First-principles data

## cubic GaN, (1 1 0) facet, film 9.6 angstroms in thickness
DFT (r2SCAN) results
remark: doubtful: it includes the strain energy of another functional's geometry
surface energy per unit area: 2.0 J m⁻²

## L10 NiPt (P4/mmm), (110) surface, 5.7 Å film
vdW-DF-cx results
D(E) averaged from about 0.2 eV below to about 0.2 eV above EF: 1.726 states/eV per atom
spin polarization near EF: -44.75 %
largest local magnetic moment (spin contribution): 0.817 μB

## Ge3 Si5 (P1), Ga dopant on a Ge site (site 1 of 3), 1 out of 12
DFT-PBE results
ΔE_sub: 0.5 eV

## gallium aluminum antimonide (Ga₄Al₃Sb₇) (Cm)
DFT (LDA) results
computed largest energy gap near the Fermi level: 0.245 eV
computed energy of the lowest unoccupied state relative to the highest occupied state: 0.245 eV

## ruthenium oxide (Ru₂O₃) (C2/c)
MACE-MPA-0 (machine-learned potential) results
bulk modulus: 252 GPa

## As1 Ga2 Sb1 (P3m1), (11-20) facet, film 4.2 angstroms in thickness
DFT-PBE results
surface energy per unit area: 0.3 J m⁻²

## intermetallic TaTiCo₆Al₄ (Pmm2)
DFT-PBE results
atomic volume: 12 A^3/atom

## gallium selenide (GaSe) (P-6m2), neutral Li interstitial, 32-atom simulation cell, -0.75% equibiaxial strain parallel to (0001)
r²SCAN+D3(BJ) results
computed largest energy gap near the Fermi level: 1.338 eV
computed energy of the lowest unoccupied state relative to the highest occupied state: 0.000 eV
expt.: undoped GaSe (hexagonal layered, P-6m2): band gap 2.01 eV (300 K, photoluminescence)